According to DFT-HSE06, orthorhombic As2O5 (P2_12_12_1) has a calculated band gap of 3.8 eV. At the optB86b-vdW level, monoclinic Pb2Nb2O3(SeO3)4 (C2/c) shows a volume of 16 Å³ per atom. Experiment gives it a volume of 15.45 Å³/atom (293 K, diffraction). At the DFT-PBEsol level, pyrite FeS2 (Pa-3) shows a lattice constant a of 5.327 Å. Measurements on FeS2 (Pa-3) find a = 5.44 Å (pyrite). At the DFT-PBEsol level, tetragonal CuAlTe2 (I-42d) shows a calculated least direct gap of 1.14 eV. Measurements on it find a band gap of 2.06 eV. At the HSEsol level, orthorhombic BaZnF4 (Cmc2_1) shows a calculated band gap of 7.0 eV. At the optB88-vdW level, Ag8GeS6 (Pna21) (remark: it relaxed far from the starting structure) shows a lattice constant a of 15.289 Å, a lattice constant b of 7.518 Å and a lattice constant c of 10.666 Å. Measurements on Ag8GeS6 (Pna21) find a = 15.149, b = 7.476, c = 10.589 Å (diffraction, on the paper's own axes). According to RPBE, fcc PdH has a lattice constant a of 4.164 Å. Measurements on it find a = 4.09 Å. According to DFT-PBEsol, monoclinic Ba2V2Te2O11 (P2_1/m) has a volume of 16 Å³ per atom. Experimentally, it has a volume of 16.18 Å³/atom (293 K, diffraction). At the DFT (LDA) level, EuO (Fm-3m) shows a bulk modulus of 128 GPa. Experiment gives it a bulk modulus of 92 GPa (single crystal, 78 K, adiabatic). At the LAK level, InAs shows an elastic constant C33 of 78.6 GPa, an elastic constant C44 of 37.4 GPa and an elastic constant C66 of 37.4 GPa. Measurements on it find a C44 of 39.59 GPa (single crystal, 293 K). According to r2SCAN+D3, cubic ZrO2 has a formation energy of -3.7 eV per atom. Measurements on ZrO2 (phase not stated) find a formation enthalpy of -3.8047 eV/atom (298 K). At the r2SCANh level, Ca2N (R-3m) shows a volume of 24 Å³ per atom. In the lab, it shows a volume of 24.02 Å³/atom (298 K, diffraction).